{"compound": "NiC₄N₃", "space_group": "C2/m, no. 12", "system": "no spin", "method": "r2SCAN+rVV10", "computed smallest valence-to-conduction band separation at the same k-point [eV]": 1.26}
{"compound": "AlNiTi", "space_group": "Cmcm, no. 63", "method": "r²SCAN", "shear modulus [GPa]": 86, "Young's modulus E [GPa]": 216}
{"compound": "gamma-FeTiH₂", "space_group": "Cmmm, no. 65", "system": "no spin", "method": "PBE", "computed band gap E_g [eV]": 0.00}
{"compound": "TiScN₂", "space_group": "R3̄m, no. 166", "method": "r²SCAN", "crystal density [g/cm3]": 4.87, "formation energy ΔE_cp relative to the most competing phases [meV atom⁻¹]": -1, "cohesive energy per atom [eV per atom]": 6.64}
{"compound": "TiGeTe₂Se", "space_group": "Pnma, no. 62", "method": "mBJ", "computed difference between the lowest direct gap and the fundamental band gap in mBJ [eV]": 0.06}
{"compound": "rock salt MgS", "method": "r²SCAN", "formation energy [eV per atom]": -1.68, "measured": "formation enthalpy = -346 kJ/mol (298.15 K)"}
{"compound": "HfAl₂Se₄", "space_group": "P3m1, no. 156", "method": "r²SCAN", "computed band gap E_g [eV]": 0.85}
{"compound": "Pd₃La₃SbP₂", "space_group": "Cmcm, no. 63", "method": "r²SCAN", "crystal density [g/cm3]": 7.49, "cohesive energy per atom [eV per atom]": 5.08, "density of states at the Fermi level [per eV per atom]": 0.16}
{"compound": "Si₂C₂O", "space_group": "R3̄m, no. 166", "method": "PBE", "net spin moment [μB per atom]": 0.00}
{"compound": "Sr(OH)2·H2O", "space_group": "Pmc21", "method": "r2SCAN+rVV10", "crystal density [g/cm3]": 3.16, "cohesive energy per atom [eV per atom]": 4.16}
{"compound": "AlAgTlF₅", "space_group": "Amm2, no. 38", "method": "r²SCAN", "crystal density [g/cm3]": 5.73, "cohesive energy per atom [eV per atom]": 4.25}
{"compound": "Bi2Fe2Mo2O13", "space_group": "P312", "method": "r²SCAN", "remark": "the magnetic order is undecided", "highest magnetic moment on any atom [μB]": 3.79, "μ_0M [T]": 0.08, "energy by which FM order is favored over the best competing order [meV per magnetic atom]": -54.3}
{"compound": "BeNaP", "space_group": "P6̄m2, no. 187", "method": "HSE06", "computed band gap E_g [eV]": 1.25}
{"compound": "CoLi₂S₂", "space_group": "F4̄3m, no. 216", "method": "r²SCAN", "volume [Å³ per atom]": 16.8}
{"compound": "TcLi₂F₆", "space_group": "P3̄1m, no. 162", "method": "r²SCAN", "volume [Å³ per atom]": 10.4}
{"compound": "MnCsO₂", "space_group": "P4₁2₁2, no. 92", "method": "r2SCAN+U", "net spin moment [μB per atom]": 1.00}
{"compound": "UAuCsSe₃", "space_group": "Cmcm, no. 63", "method": "r2SCAN+rVV10", "remark": "the magnetic order is undecided", "net spin moment [μB per atom]": 0.33}
{"compound": "Os₂NdB₂", "space_group": "Fddd, no. 70", "method": "PBE", "volume [Å³ per atom]": 15.2}
{"compound": "Ti6RhZn", "space_group": "Pm-3", "method": "PBE", "crystal density [g/cm3]": 5.90, "cohesive energy per atom [eV per atom]": 5.07, "density of states at the Fermi level [per eV per atom]": 1.61}
{"compound": "NbMnBr₆", "space_group": "C2, no. 5", "method": "r2SCAN+U+rVV10", "formation energy [eV per atom]": -1.09}
{"compound": "IrSiSb", "space_group": "P213", "method": "PBE", "formation energy [eV per atom]": -0.30}
{"compound": "BiNaO₂", "space_group": "C2/c, no. 15", "method": "HSE06", "computed smallest valence-to-conduction band separation at the same k-point [eV]": 2.19, "crystal density [g/cm3]": 6.91, "formation energy ΔE_cp relative to the most competing phases [meV atom⁻¹]": -5}
{"compound": "Fe₃CoRb₃O₈", "space_group": "P1, no. 1", "method": "r2SCAN+U", "volume [Å³ per atom]": 17.7}
{"compound": "Cr2F5", "space_group": "C2/m", "method": "r2SCAN+U", "highest magnetic moment on any atom [μB]": 2.91, "μ_0M [T]": 0.00, "energy by which FM order is favored over the best competing order [meV per magnetic atom]": -59, "measured": "Cr2F5 (C2/c): ordered moment = 3.59 μB (for Cr, 2 K, neutron powder diffraction)"}